DFT results

PBE gives a two-dimensional structure of SnIn<sub>2</sub>Se<sub>4</sub> a density of states within about 0.2 eV of the Fermi level of 0.270 states/eV per atom.

revPBE predicts that Mg<sub>2</sub>CdZnSe<sub>4</sub> [No. 6] (+1% uniaxial deformation along [100]) has a calculated band gap of 1.58 eV.

PBEsol gives half-Heusler HfNiSi a volume of 15.6 Å³/atom.

r2SCAN predicts that KTiSSe [No. 25] (remark: doubtful: so small a gap may close between the k-points) has a calculated band gap of 0.09 eV.

PBEsol predicts that NiAs-type molybdenum mononitride [No. 194] (under biaxial strain of -0.8% in the (11-20) plane) has a strain normal to the (11-20) plane of 0.642 %.

rev-vdW-DF2 gives B2 HfCo [No. 221] a volume of 15.2 Å³/atom. In experiments on it, the volume is 15.84 Å³/atom (diffraction).

PBEsol gives TaLuS<sub>2</sub> [No. 187] a volume of 20.2 Å³/atom.

PBE predicts that Cs<sub>3</sub>CoBr<sub>5</sub> [No. 140] (ferromagnetic) has a lattice constant a of 9.883 Å, a lattice constant c of 15.30 Å, a density of 3.811 g/cm³ and a mean distance to the nearest neighbour of 2.980 Å. Measurements on Cs3CoBr5 (tetragonal, I4/mcm) find a = 9.62, c = 15.16 Å.

GW (G₀W₀@PBE) gives SrSnZr<sub>2</sub>O<sub>6</sub> [No. 123] a calculated smallest direct gap of 3.854 eV.

PBE predicts that pre-perovskite PbTiO3 [I4/m] has a mean electron mass of 1.11 m_e.

HSE06@PBE gives BAl3As4 [Amm2] (Amm2 order) a calculated band gap of 1.16 eV.

r2SCAN predicts that Ti2V2Si3Sn [Pm] has a density of states within about 0.2 eV of the Fermi level of 0.672 states/eV per atom.

PBE predicts that HgSiN2 [P3m1] (at 2.5 GPa) has a calculated band gap of 0.00 eV.

rSCAN gives KBiRu<sub>2</sub>O<sub>6</sub> [No. 44] (-3% uniaxial deformation along [001]) a density of states within about 0.2 eV of the Fermi level of 0.276 states/eV per atom, a spin polarisation near the Fermi level of -98.63 % and a largest spin moment on one atom of 1.410 μB.

rigid-ion Morse (force field) gives Mg<sub>5</sub>Zn<sub>2</sub>O<sub>7</sub> [No. 166] (uniaxial [11-20] strain of +4.5%, laterally clamped) an energy relative to the unstrained cell of 16.79 meV/atom and a uniaxial stress, positive in tension of 12.04 GPa.

PBEsol predicts that Ni2PdIrSi4 [#6] has an energy of formation of -0.64 eV/atom.

PBE predicts that AgAl<sub>5</sub>S<sub>8</sub> [No. 216] (at 12 gigapascals) has a lattice constant a of 9.816 Å, a density of 3.506 g/cm³, a mean distance to the nearest neighbour of 2.286 Å, a shortest distance from Al to its first shell of neighbours of 2.265 Å, a longest distance from Al to its first shell of neighbours of 2.434 Å and a change in volume of -10.58 %. Experiment gives Ag0.5Al2.5S4 (alloy, spinel, Fd-3m) at ambient pressure a density of 3.26 g/cm³ (X-ray density).

PET-OMAD-S (machine-learned potential) gives TaSiC2 [P63mc] (-1.5% uniaxial strain along [1-100]) a volume of 12.1 Å³/atom.

PBE predicts that Cs<sub>2</sub>MnS<sub>2</sub> [No. 72] (uniaxial [001] strain of +2%, laterally clamped) has a net moment of 1.00 μB/atom.

r2SCAN predicts that ordered Zr<sub>0.5</sub>Ti<sub>0.5</sub>O<sub>2</sub> [No. 47] (+2% uniaxial deformation along [001]) has a volume of 11.9 Å³/atom.

PBE+D3(BJ) predicts that ZrSnTe4 [P2/m] has a lattice constant a of 6.346 Å, a lattice constant b of 3.921 Å, a lattice constant c of 7.350 Å, a density of 6.540 g/cm³, a mean distance to the nearest neighbour of 2.904 Å and a β of the conventional cell of 90.65 °.

PBEsol predicts that SnC<sub>2</sub>O<sub>6</sub> [No. 5] has a mean distance from the C site to its 4 nearest neighbours of 1.399 Å.

AM05 gives Rb2HgF4 [I4/mmm] (at 0.5 GPa) a hole mass (harmonic mean over directions) of 0.831 m_e.

r2SCAN predicts that TaMoN<sub>2</sub>Br<sub>2</sub> [No. 187] has a calculated band gap of 0.00 eV.

vdW-DF-C09 gives zinc silicon nitride [No. 160] a bulk modulus of 177 GPa.

LDA gives ordered MoSe<sub>1.5</sub>Te<sub>0.5</sub> [No. 44] (under biaxial strain of +3% in the (010) plane) a calculated smallest direct gap of 0.645 eV. In the lab, MoSe1.5Te0.5 (alloy, P63/mmc) shows an optical gap of 1.42 eV (1 layer, photoluminescence peak).

PBE+D3(BJ) gives copper(II) chloride [No. 123] a volume of 25.1 Å³/atom. Experiment gives CuCl2 (C2/m) a volume of 21.92 Å³/atom (diffraction).

rev-vdW-DF2 gives Sb<sub>2</sub>B<sub>3</sub>As<sub>5</sub> [No. 42] (at 0.5 gigapascals) a lattice constant b of 19.41 Å, a density of 5.617 g/cm³, a mean distance to the nearest neighbour of 2.168 Å and a mean distance from the Sb site to its 8 nearest neighbours of 2.937 Å.

MACE-MPA-0 (machine-learned potential) gives InAg<sub>7</sub>O<sub>4</sub> [No. 12] an energy of formation of -0.23 eV/atom.

LDA gives NiPdSi<sub>2</sub> [No. 11] an energy of formation of -0.58 eV/atom.

r2SCAN predicts that ScInAlN<sub>3</sub> [No. 156] (ordered P3m1 structure with 17% unlike-atom pairs) has an energy of formation of -1.08 eV/atom.

rev-vdW-DF2 predicts that a two-dimensional structure of GeSc<sub>2</sub>Se<sub>4</sub> (biaxial in-plane strain ε = +1.5%) (remark: doubtful) has an electron affinity of 5.15 eV.